Simulation summary

Crystal	Symmetry	Case	Functional	Volume [Å³ per atom]	experimental value
Rb2PdH6	Fm-3m, #225	under uniaxial strain of -0.8% in the [110] direction	r2SCAN	17.2	-
antifluorite Rb2S	Fm-3m, #225	-	WC	37.8	volume = 37.31 Å³/atom (diffraction)
Au4AgSn3	Pmm2, #25	under uniaxial strain of +2% in the [001] direction	HSE06	22.3	-
CaTaO3	Imma, #74	-	LDA	11.9	-
SrAuO2	P4/mmm, #123	-	SCAN	15.0	-
ScSbSe	I4/mmm	-	r²SCAN-L	23.1	-
Sc3Si	Pm-3m, #221	-	TPSS	19.6	-
ordered Ga0.5Al0.5P	I-42d, #122	+3% (001) biaxial strain	GFN1-xTB (tight binding)	22.5	-
Na2AgCuSe2	P-6m2, #187	-	r2SCAN	21.3	-
Hf3TaNi2	Fmm2	-	r2SCAN	17.0	-
Ba4CoCuO6	C2/m, #12	-	HSE06	17.5	-
Ge9C	R3m, #160	-	GFN1-xTB (tight binding)	22.0	-
In2Ga2BSb5	I-4m2, #119	-	HSE06	28.8	-
RuNiCu	P4mm	-	BEEF-vdW	12.5	-
NaSr2CsCl6	R3, #146	-	PBEsol	32.2	-
Ni2AgGa	I4/mmm, #139	-	r²SCAN-L	13.0	-